- GeSi4C5 (R3m): DFT (PBE) ρ 3.758 g/cm3, nearest-neighbor distance averaged over all atoms 1.902 Å, a-axis length 3.126 Å, unit-cell parameter c 38.37 Å, average of the 4 shortest interatomic distances from the Ge site 1.957 Å
- MgZn2O3 (Cc, no. 9): DFT (PBEsol) ρ 4.744 g/cm3, nearest-neighbor distance averaged over all atoms 1.969 Å, a-axis length 5.583 Å, cell parameter along the b axis 9.659 Å, unit-cell parameter c 5.598 Å, β (conventional cell) 109.7 °
- KBiS2 (Imma, no. 74): DFT (PBEsol) ρ 5.055 g/cm3, nearest-neighbor distance averaged over all atoms 2.868 Å, a-axis length 8.172 Å, cell parameter along the b axis 11.89 Å, unit-cell parameter c 8.444 Å
- Ti3Si3C5 (Cm, no. 8): DFT (PBEsol) ρ 4.284 g/cm3, nearest-neighbor distance averaged over all atoms 1.904 Å, a-axis length 4.379 Å, cell parameter along the b axis 10.12 Å, unit-cell parameter c 5.391 Å, β (conventional cell) 110.9 °
- In5AlAs4N2 (Pmm2): DFT (r2SCAN) ρ 5.770 g/cm3, nearest-neighbor distance averaged over all atoms 2.298 Å, a-axis length 3.927 Å, cell parameter along the b axis 12.20 Å, unit-cell parameter c 5.577 Å, average of the 4 shortest interatomic distances from the N site 2.193 Å
- InB5P2Sb4 (P3m1, no. 156): DFT (r2SCAN) ρ 5.454 g/cm3, nearest-neighbor distance averaged over all atoms 2.173 Å, a-axis length 3.704 Å, unit-cell parameter c 18.40 Å, average P-site bond length (first coordination sphere) 2.110 Å
- Ba2SnPbO6 (P4/mmm, no. 123): DFT (PBEsol) ρ 7.724 g/cm3, nearest-neighbor distance averaged over all atoms 2.254 Å, a-axis length 4.213 Å, unit-cell parameter c 8.436 Å, average of the 4 shortest interatomic distances from the Sn site 2.073 Å
- ReTiS2Se2 (P3m1, no. 156): rev-vdW-DF2 ρ 6.454 g/cm3, nearest-neighbor distance averaged over all atoms 2.452 Å, a-axis length 3.376 Å, unit-cell parameter c 11.89 Å, average of the 6 shortest interatomic distances from the Re site 2.482 Å
- Ta2NbC3 (P-6m2, no. 187), -1% uniaxial strain parallel to [0001]: DFT (r2SCAN) ρ 10.40 g/cm3, average Poisson strain 0.237 %
- ScAl3O6 (R3, no. 146): DFT (PBE) ρ 3.889 g/cm3, nearest-neighbor distance averaged over all atoms 1.900 Å, a-axis length 4.956 Å, unit-cell parameter c 13.36 Å, average of the 6 shortest interatomic distances from the Sc site 2.121 Å
- 3R-TaS2 (R3m): PBE+D3(BJ) ρ 7.248 g/cm3, nearest-neighbor distance averaged over all atoms 2.466 Å, a-axis length 3.300 Å, unit-cell parameter c 17.86 Å, average of the 6 shortest interatomic distances from the Ta site 2.467 Å [lab value: a = 3.32, c = 17.9 Å (3R); TaS2 (trigonal): density = 7.16 g/cm³ (powder, x-ray diffraction)]
- TaNbTiSi6 (P2, no. 3): DFT (PBE) ρ 6.227 g/cm3, nearest-neighbor distance averaged over all atoms 2.575 Å, a-axis length 4.772 Å, cell parameter along the b axis 6.605 Å, unit-cell parameter c 4.784 Å, β (conventional cell) 119.9 °
- Pb3SnTi2O9 (P4/mmm, no. 123): DFT (PBEsol) ρ 8.635 g/cm3, nearest-neighbor distance averaged over all atoms 2.125 Å, a-axis length 3.982 Å, unit-cell parameter c 11.88 Å, average of the 6 shortest interatomic distances from the Sn site 2.020 Å
- BaMgAsF (P4/nmm, no. 129): DFT (r2SCAN) ρ 4.584 g/cm3, nearest-neighbor distance averaged over all atoms 2.664 Å, a-axis length 4.393 Å, average of the 8 shortest interatomic distances from the Mg site 2.892 Å [lab value: a = 4.386, c = 9.592 Å (LaOAgS-type (1111) tetragonal, 293 K, powder XRD)]
- Sc2GaAl2Sb5 (P1, no. 1), ordered Cm structure with 42% unlike-atom pairs: DFT (PBEsol) ρ 4.383 g/cm3, nearest-neighbor distance averaged over all atoms 2.694 Å
- rock-salt YP (Fm-3m): DFT (r2SCAN) ρ 4.343 g/cm3, nearest-neighbor distance averaged over all atoms 2.841 Å, a-axis length 5.681 Å, average of the 6 shortest interatomic distances from the P site 2.841 Å [lab value: density = 4.32 g/cm³ (X-ray), a = 5.661 Å (X-ray diffraction)]